DFT results

## perovskite rubidium manganese fluoride
DFT-r2SCAN results
remark: doubtful: it includes the strain energy of another functional's geometry
E_f: -3.0 eV atom⁻¹

## TaHf2N3 (No. 187)
DFT-PBEsol results
E_f: -1.5 eV atom⁻¹

## Ge2SbInS5 (No. 156)
DFT (LDA) results
computed band gap: 0.0 eV

## ScAlGaN3 (C2/c)
DFT-PBE results
remark: doubtful
average electron effective mass: 0.56 m0

## iron diboride (No. 191), +2.4% uniaxial strain along [0001]
DFT-r2SCAN results
magnetic moment per atom: 0.7 μB per atom

## GaP (P-6m2)
DFT-PBE results
volume: 18 Å^3/atom
observed: GaP (F-43m): volume = 20.24 Å³/atom (diffraction)

## Na2Bi2Se3S (No. 44)
DFT (LDA) results
volume: 24 Å^3/atom

## MgPbC2N4 (C2/m)
DFT-PBE results
average electron effective mass: 0.43 m0

## BaSrHf2O6 (No. 123), on the lattice of BaSrTi2O6
DFT-PBEsol results
computed band gap: 3.8 eV

## MgVOs2C4 (No. 99)
DFT-PBE results
mean density of states in a window of roughly ±0.2 eV centred on EF: 0.342 states/eV per atom

## rubidium triiodide (No. 139)
DFT-PBE results
remark: doubtful: it relaxed to a cell whose proportions differ from the given one's by over 8%
E_f: -0.8 eV atom⁻¹
observed: RbI3 (Pnma): formation enthalpy = -346.4 kJ/mol (298.15 K, National Bureau of Standards evaluation of solid-state cell and decomposition-pressure data)

## ThCr2Si2-type LaCo2Si2 (I4/mmm)
revPBE results
volume: 16 Å^3/atom
observed: volume = 16.27 Å³/atom (diffraction)